First-principles data

Ba2 O1 S1 (space group No. 166) was studied in HSE06@PBE, where its computed band gap equals 3.04 eV.
Nb2 P3 Ta1 (space group No. 43) (+1.5% biaxial strain in the (001) plane) was studied in PBEsol, where its volume per atom equals 15.8 Å³ per atom.
Within PBEsol, Ge2 Si2 Ta1 Zr1 (space group No. 5) is found to have a volume per atom of 15.9 Å³ per atom.
Hf1 O8 Si2 Ti1 (space group No. 71) was studied in r²SCAN, where its calculated density equals 5.913 g/cm^3, its mean nearest-neighbour distance equals 1.833 angstrom, its lattice constant a equals 5.739 angstrom, its cell parameter along the b axis equals 6.263 angstrom, its length of lattice vector c equals 6.415 angstrom and its mean distance d_avg of the 6 nearest atoms from the Ti site equals 1.963 angstrom.
Cd1 Hg1 S1 Te1 (space group No. 123) (at 1.5 GPa) was studied in r²SCAN, where its volume per atom equals 24.1 Å³ per atom.
TlAlH4 (space group I-4m2) was studied in MACE-MPA-0 (machine-learned potential) (remark: without LO-TO splitting), where its highest optical phonon frequency at Γ equals 1693 cm-1.
Ga2 Ge2 O5 (space group No. 164) was studied in rev-vdW-DF2, where its conduction-band effective mass equals 0.97 m_e.
L10 PtZn (+1% biaxial strain in the (001) plane) was studied in PBE, where its frequency of the lowest Γ-point optical mode (negative values denote imaginary frequencies) equals 151.1 cm-1.
L10 FeNi (-1% uniaxial strain along [110]) was studied in EAM (force field), where its volume per atom equals 10.3 Å³ per atom. Experimentally, unstrained FeNi (P4/mmm) has a volume of 11.49 Å³/atom (diffraction).
Within B3LYP, C3 Ge5 (space group No. 215) is found to have a computed band gap of 0.54 eV.
O2 Pb1 Sr1 (space group No. 166) (at 4 GPa) was studied in PET-MAD-S 1.6 (machine-learned potential), where its bulk modulus equals 110 GPa.
TaHfN (space group P31m) (on the lattice of TaNbN) was studied in r²SCAN, where its DOS near E_F (about ±0.2 eV) equals 0.336 states/eV per atom.